Calculated properties

At the r2SCAN meta-GGA level, LaPd₆Cu₆ intermetallic (Immm) shows an electron occupation of the 3d subshell per copper atom of 9.8 and an occupied Cu 3d band center relative to the Fermi level of -2.67 eV.
According to r2SCAN meta-GGA, Nb5Mo4 (I4/mmm) has a L* of 81, a CIELAB a* of 1, a b* of -2 and a C*ab of 2.
According to r2SCAN+rVV10, Zr₃TaS₈ (zirconium tantalum sulfide) (R-3m) has an interband imaginary permittivity ε″ at 0.5 eV of 2.9, an interband imaginary permittivity ε″ at 0.75 eV of 0.62, an interband imaginary permittivity ε″ at 1 eV of 0.08, an interband imaginary permittivity ε″ at 1.25 eV of 0.02, an interband imaginary permittivity ε″ at 1.5 eV of 0.29 and an interband imaginary permittivity ε″ at 2 eV of 5.1.
According to r2SCAN meta-GGA, PbAsO₂Cl (P2₁2₁2₁) has a volume of 20 Å^3/atom. Measurements on it find a volume of 19.56 Å³/atom (diffraction).
According to r2SCAN meta-GGA, Ca4LaZn5 (P4/mmm) has a theoretical energy band gap of 0.0 eV.
At the r2SCAN+U level, Ba₄UTi₃O₁₂ (barium uranium titanium oxide) (I4/mmm) shows an average electron effective mass of 1.50 m0.
According to r2SCAN+rVV10 shifted to the HSE06 gap, Rb₃TaPo₃Se (R3m) has a theoretical absorption onset relative to the band gap of 0.03 eV, a direct optical absorption onset E_onset at 10 μm⁻¹ of 2.29 eV, an α_dir(589 nm) of 3.8 per μm and an ideal PCE at 0.5 μm absorber thickness (direct transitions only) of 25.6 %.
At the r2SCAN+U level, Tl₃UI₂F₆ (C2/m) shows a distance between the nearest uranium and fluorine atoms of 2.07 angstrom, a distance between the nearest thallium and fluorine atoms of 2.87 angstrom and a distance between the nearest thallium and iodine atoms of 3.40 angstrom.
According to r2SCAN meta-GGA, Cu₁₂Zn₃Ge (copper zinc germanide) (P4/mmm) has a real permittivity ε′ at 633 nm of -15 and an imaginary part of the relative permittivity at 633 nm of 6.0.
According to r2SCAN meta-GGA, Ta₅Mn₄Rh intermetallic (P4/mmm) has a μ_0M_s of 0.062 T and a P(EF) of -11 %.
According to r2SCAN+rVV10, C₁₈H₁₇BrN₂O₂ (P2₁) has an average Bader charge of C of 0.18 e, an average Bader charge of H of 0.12 e, an average Bader charge of O of -1.23 e, an average Bader charge of N of -1.33 e and an average Bader charge of Br of -0.12 e.
According to r2SCAN+rVV10, RaSr₃Br₈ (radium strontium bromide) (I4/mmm) has an average electron effective mass of 0.37 m0.